ordered In0.875Ga0.125Te0.375Se0.625 (P3m1), under biaxial strain of +3% in the (0001) plane by r²SCAN+D3(BJ) -> cell volume per atom 32 Å^3/atom
YbAg2 intermetallic (Fd-3m) by PET-OMat-S (machine-learned potential) -> cell volume per atom 21 Å^3/atom [expt.: YbAg2 (Imma): volume = 22.93 Å³/atom (diffraction)]
AgCa2SbS4 (Imma), Imma-ordered, unlike-pair fraction 62% by MACE-MPA-0 (machine-learned potential) -> cell volume per atom 22 Å^3/atom
LaAg2Ga2 (I4/mmm) by PET-MAD-S 1.6 (machine-learned potential) -> cell volume per atom 21 Å^3/atom
WPd6Ga intermetallic (P4/mmm) by MACE-MPA-0 (machine-learned potential) -> cell volume per atom 15 Å^3/atom
AlAgSiTe4 (I-4) by DFT-PBEsol -> cell volume per atom 30 Å^3/atom
Nb5Ir7 intermetallic (Pmm2), under biaxial strain of +3.6% in the (001) plane by PET-OMat-S (machine-learned potential) -> cell volume per atom 17 Å^3/atom
Ag8Ni (I4/mmm), -1.5% biaxial strain in the (001) plane by MACE-MPA-0 (machine-learned potential) -> cell volume per atom 17 Å^3/atom